Calculated properties

Compound & Symmetry & System & Theory & Result & observed \\
\hline
tetragonal Al$_{4}$PBiSb$_{2}$ & I$\bar{4}$2m & - & GGA-PBEsol & theoretical smallest direct gap 0.569 eV & - \\
rhombohedral Ge$_{4}$Sb$_{2}$Se$_{7}$ & R$\bar{3}$m & - & r2SCAN+rVV10 & theoretical smallest direct gap 0.320 eV & - \\
pyrite platinum diphosphide & - & - & HSEsol & theoretical smallest direct gap 2.090 eV & - \\
rhombohedral ZnTe (zinc telluride) & R3m & - & r²SCAN & theoretical smallest direct gap 1.812 eV & ZnTe (cubic, F-43m): band gap = 2.26 eV (300 K) \\
orthorhombic CS$_{2}$ (carbon disulfide) & Pbcn & at 2 GPa & HISS & theoretical smallest direct gap 3.900 eV; hole mass (harmonic mean over directions) 0.862 m_e & - \\
triclinic C$_{4}$Cl$_{4}$S$_{3}$ & P$\bar{1}$ & at 2 GPa & GW (G0W0@PBE) & theoretical smallest direct gap 4.067 eV & - \\
triclinic C$_{14}$H$_{10}$N$_{4}$O$_{4}$ & P$\bar{1}$ & -2.4% uniaxial deformation along [100] & r2SCAN0 & theoretical smallest direct gap 5.154 eV & - \\
orthorhombic ScNbO$_{4}$ (scandium niobate) & Cmmm & -0.8% uniaxial deformation along [100] & evGW0@r2SCAN & theoretical smallest direct gap 3.966 eV & unstrained ScNbO4 (monoclinic wolframite-type, P2/c): band gap = 4.8 eV (powder, UV-vis diffuse reflectance) \\